| Crystal | Space group | lab value | Method | Volume [Å³ per atom] |
|---|---|---|---|---|
| Ca2CdS3 | No. 164 | - | r²SCAN+rVV10 | 22 |
| CsN2Ta | No. 122 | - | r2SCAN meta-GGA | 21 |
| Fe3H22Mg4Mn4 | No. 215 | - | r2SCAN meta-GGA | 8 |
| CdIn2S6Zr | No. 141 | - | r²SCAN+rVV10 | 24 |
| Al3GaLi4Se4Te4 | No. 1 | - | HSE06+D3 | 25 |
| Cu5FeS4 | No. 160 | - | r2SCAN meta-GGA | 16 |
| Ni4O3 | No. 123 | - | r2SCAN meta-GGA | 9 |
| F4MoO | No. 14 | volume = 15.25 Å³/atom (diffraction) | r²SCAN+rVV10 | 14 |
| AgBiHf3Os2 | No. 139 | - | r2SCAN meta-GGA | 20 |
| Ca2ScAlO5 | Pnma | - | r2SCAN meta-GGA | 13 |
| Sr8Ti7SiO24 | P4/m | - | r2SCAN meta-GGA | 12 |
| Cr2Ge3Ti3 | No. 193 | - | r2SCAN meta-GGA | 15 |